Computed values

GGA-PBEsol run on In3AlP4 (space group Pmm2) finished: volume = 24.0 Å³/atom
GGA-PBEsol run on IrPdSrGe2 (space group I-4m2) finished: volume = 18.9 Å³/atom
r2SCAN+SOC run on AlPtTa (space group F-43m) finished: volume = 18.3 Å³/atom
GGA-PBEsol run on ScSbO3 (space group R3m) finished: volume = 14.5 Å³/atom
PET-OMat-S (machine-learned potential) run on RbCN (space group Pmmn) finished: volume = 27.1 Å³/atom
GGA-PBEsol run on NbRh5 (space group Cmmm) finished: volume = 14.0 Å³/atom
HSEsol run on Cu3Ga (space group Pm-3m) finished: volume = 12.1 Å³/atom
BEEF-vdW run on Hf2GeN4 (space group I-42d), -2.4% uniaxial strain along [001] finished: volume = 12.8 Å³/atom
r2SCAN+D3(BJ) run on ordered In0.125Ga0.875Se0.75S0.25 (space group P3m1), +1% uniaxial strain along [11-20] finished: volume = 24.5 Å³/atom
GGA-PBEsol run on Ag3As (silver arsenide) (space group Pmmn) finished: volume = 17.1 Å³/atom
LDA run on ZnSnTe2 (space group P3m1) finished: volume = 31.2 Å³/atom
r²SCAN run on Mg2Hf3Cu (space group P4/mmm) finished: volume = 19.9 Å³/atom
GGA-PBEsol run on InNbO4 (indium niobate) (space group Pnc2), +2.4% biaxial strain in the (001) plane finished: volume = 12.4 Å³/atom; vs experiment: unstrained InNbO4 (P2/c): volume 11.96 Å³/atom (diffraction)
r²SCAN run on AlInO3 (space group R-3) finished: volume = 10.5 Å³/atom
GGA-PBEsol run on LiSn2I5 (space group C2) finished: volume = 37.9 Å³/atom
PET-OMat-S (machine-learned potential) run on ordered Mg0.75Cd0.25Te0.25S0.75 (space group R3m), +1% uniaxial strain along [11-20] finished: volume = 26.4 Å³/atom